Computed values

VNbO4 (Pmma), spins alternating (010) planes
functional: r²SCAN+rVV10
maximum site-projected spin moment: 1.324 μB

Au2AgSn3 (R-3c)
functional: PBE
DOS within ~0.4 eV of E_F: 0.375 states/eV per atom

Al3P2As (Imm2), on the lattice of Ga3P2As
functional: PBE
calculated direct band gap: 1.669 eV

ScSi2NbTe8 (Cm), -0.75% uniaxial strain along [010]
functional: PBEsol
unit-cell edge length a: 15.83 Å
lattice parameter b: 3.782 Å
lattice parameter c: 10.71 Å
crystallographic density D_x: 6.288 g/cc
avg. NN distance r_NN: 2.675 Å
minimum first-shell distance around Si: 2.600 Å

Co2NiSi6 (I4/mmm), +2% uniaxial strain along [100]
functional: r2SCAN
mean atomic volume: 12.7 Å3/atom

TiMoN2 (P-3m1), at 7.5 GPa
functional: PBEsol
unit-cell edge length a: 2.810 Å
lattice parameter c: 5.501 Å
crystallographic density D_x: 7.583 g/cc
avg. NN distance r_NN: 2.113 Å
mean Ti-site bond distance (CN = 6): 2.098 Å

Fe2RuPt (P4/mmm), at 2 GPa
functional: PBEsol
mean atomic volume: 12.8 Å3/atom

Mo2S3Se (P3m1), +3% uniaxial strain along [1-100]
functional: rSCAN
remark: doubtful: it includes the strain energy of another functional's geometry
strain-induced change in total energy: 2.553 meV per atom

SnS2 (I-42d), +2.4% biaxial strain in the (001) plane
functional: r2SCAN
remark: without LO-TO splitting
maximum zone-center phonon frequency (no LO-TO splitting): 359 1/cm
experiment: unstrained SnS2 (P-3m1): highest zone-centre phonon = 339 cm⁻¹ (single crystal, room-temperature far-infrared reflectivity)

hexagonal CdS
functional: PBE
lowest optical-branch frequency at the BZ center (negative for an imaginary mode): 44.58 1/cm

ordered Mg0.25Cd0.5Zn0.25Se (I-4)
functional: PBE
direction-averaged hole mass m_h (harmonic mean): 0.267 mₑ
Hill shear modulus: 17.63 GPa
E_Hill: 47.09 GPa
single-crystal elastic constant C11: 61.89 GPa
single-crystal elastic constant C12: 40.80 GPa

Cs2O (R-3m)
functional: PBE
unit-cell edge length a: 4.242 Å
lattice parameter c: 22.58 Å
crystallographic density D_x: 3.989 g/cc
avg. NN distance r_NN: 2.881 Å
minimum first-shell distance around O: 2.881 Å
maximum distance from O to its first-shell neighbors: 2.881 Å
experiment: a = 4.256, c = 18.99 Å (X-ray powder diffraction), density = 4.65 g/cm³

BaSe3 (P-421m), +0.75% biaxial strain in the (001) plane
functional: PBEsol
lowest optical-branch frequency at the BZ center (negative for an imaginary mode): 57.26 1/cm

VNbCB (R3m), on the lattice of VNbCN
functional: LDA
Fermi velocity averaged over the Fermi surface: 4.012 10⁵ m/s

Li2TaNbO6 (R-3), +2.4% uniaxial strain along [1-100], other dimensions held
functional: HSE06@PBE
calculated direct band gap: 4.746 eV

MoSSe, two-dimensional crystal, +3.6% uniaxial strain along a shortest lattice vector, other dimensions held
functional: PET-OMAD-S (machine-learned potential)
remark: without LO-TO splitting
maximum zone-center phonon frequency (no LO-TO splitting): 423 1/cm

Fe6PtPd5 (P4/mmm)
functional: MACE-MPA-0 (machine-learned potential)
remark: without LO-TO splitting
maximum zone-center phonon frequency (no LO-TO splitting): 230 1/cm

CsCl-type CuZr, +1.5% biaxial strain in the (111) plane
functional: PBE
DOS within ~0.2 eV of E_F: 1.444 states/eV per atom
Fermi velocity averaged over the Fermi surface: 2.775 10⁵ m/s
strain-induced change in total energy: 4.336 meV per atom
⟨σ_∥⟩ (tension positive): 2.676 GPa

Hf2ZrTiO8 (Pm)
functional: HSE06
calculated direct band gap: 4.710 eV

ordered HfSSe0.5Te0.5 (P3m1)
functional: PBE+D3(BJ)
unit-cell edge length a: 3.603 Å
lattice parameter c: 12.72 Å
crystallographic density D_x: 7.286 g/cc
avg. NN distance r_NN: 2.631 Å
minimum first-shell distance around S: 2.519 Å
maximum distance from S to its first-shell neighbors: 2.566 Å

CuPt-ordered In0.5Ga0.5As, +1.6% biaxial strain in the (0001) plane
functional: PET-OMat-S (machine-learned potential)
lowest optical-branch frequency at the BZ center (negative for an imaginary mode): 44.15 1/cm

ordered Mo0.5W0.5S2 (P-6m2)
functional: PET-OMat-S (machine-learned potential)
remark: doubtful: it includes the strain energy of another functional's geometry
ΔH_f: -0.83 eV atom⁻¹

tetragonal CsO2, at 2 GPa
functional: PBE
DOS within ~0.2 eV of E_F: 2.138 states/eV per atom
Fermi velocity averaged over the Fermi surface: 0.943 10⁵ m/s
orientationally averaged unscreened plasma frequency: 1.833 eV
free-carrier plasma energy in the ab plane: 1.416 eV
free-carrier plasma energy in the c direction: 2.463 eV
product of resistivity and electron mean free path, averaged over directions: 13.91 10⁻¹⁶ Ω m²

GeSn2S3Se3, two-dimensional crystal
functional: LDA
remark: doubtful
electron affinity (EA): 5.68 eV